First-principles data

compound, space group, system, functional, remark, result, experiment
La3BiAl2O9, "P4/mmm, No. 123", -, PW91, doubtful, density of states within about 0.4 eV of the Fermi level 0.292 states/eV per atom, -
ZrPtSe4, -, sheet, PBEsol, -, electron affinity 4.91 eV, -
InS, "Fm-3m, No. 225", -, PBE+D3(BJ), -, volume 22.2 Å³/atom, InS (Pnnm): volume = 23.29 Å³/atom (diffraction)
beta-Hg2MoO4, P21/c, +2.4% uniaxial strain along [001], r²SCAN+D3(BJ), -, volume 17.7 Å³/atom, -
YSc2InN4, P2/m, -, r²SCAN+D3(BJ), -, hole mass (harmonic mean over directions) 0.441 m_e; shear modulus (Hill average) 133.1 GPa; Young's modulus (Hill average) 325.6 GPa, -
SnO2, "P6222, No. 180", -, r²SCAN, -, volume 22.8 Å³/atom, SnO2 (P42/mnm): volume = 11.92 Å³/atom (diffraction)
Mn2SiTeO7, "Cm, No. 8", (001)-plane biaxial strain: -1.6%, PET-OMat-S (machine-learned potential), -, volume 12.4 Å³/atom, -
YSc6InN8, Pmm2, -, LDA, -, computed band gap 0.17 eV, -
GaAlAsSb, "R3m, No. 160", -, PBEsol, -, formation energy -0.23 eV/atom, -
ordered GaTe0.5Se0.5, "R3m, No. 160", uniaxially strained by +1.5% along [1-100], PBE+D3(BJ), without LO-TO splitting, highest zone-center phonon frequency 284 cm-1, -
B2 IrAl, Pm-3m, -, PBEsol, -, mean Fermi velocity 4.612 10⁵ m/s, -
YAgSe2, "P212121, No. 19", -, r²SCAN, -, volume 24.9 Å³/atom, -